Computed values

Hf₄WC₅ [R3̄m, No. 166]
functional: MACE-MPA-0 (machine-learned potential)
remark: without LO-TO splitting
ω_max(Γ): 685 cm^-1

Ga₂SeS, 2D sheet
functional: r²SCAN
remark: without LO-TO splitting
ω_max(Γ): 349 cm^-1

ZrPdS₄ [P2/m, No. 10]
functional: vdW-DF-C09
remark: without LO-TO splitting
ω_max(Γ): 339 cm^-1

rock-salt HfN [Fm-3m]
functional: GGA-PBEsol
remark: doubtful; without LO-TO splitting
ω_max(Γ): 503 cm^-1

HfTa₅C₆ [P3̄m1, No. 164]
functional: PET-OMAD-S (machine-learned potential)
remark: without LO-TO splitting
ω_max(Γ): 700 cm^-1

SnPtS₄ [P3̄m1, No. 164]
functional: PET-OMAD-S+D3(BJ) (machine-learned potential)
remark: doubtful: it relaxed to a cell whose proportions differ from the given one's by over 8%; without LO-TO splitting
ω_max(Γ): 339 cm^-1

KAg2SbS4 [I-42m]
functional: PET-OMAD-S (machine-learned potential)
remark: without LO-TO splitting
ω_max(Γ): 358 cm^-1

LiHTe [Pmc2₁, No. 26]
functional: GGA-PBE
remark: without LO-TO splitting
ω_max(Γ): 2057 cm^-1

SiGe [Imm2, No. 44], ε_biax = +1% in the (001) plane
functional: GFN1-xTB (tight binding)
remark: without LO-TO splitting
ω_max(Γ): 423 cm^-1
experiment: Si0.5Ge0.5 (diamond-type random alloy, Fd-3m): highest zone-centre phonon = 490 cm⁻¹ (film, 300 K, Raman scattering)

CdZnS₂ [P3m1, No. 156]
functional: GGA-PBE
remark: without LO-TO splitting
ω_max(Γ): 309 cm^-1

ScLuO₃ [P3m1, No. 156], ε_biax = +0.8% in the (0001) plane
functional: GGA-PBEsol
remark: without LO-TO splitting
ω_max(Γ): 549 cm^-1

TaMoW2 [Pmmm]
functional: GGA-PBEsol
remark: without LO-TO splitting
ω_max(Γ): 256 cm^-1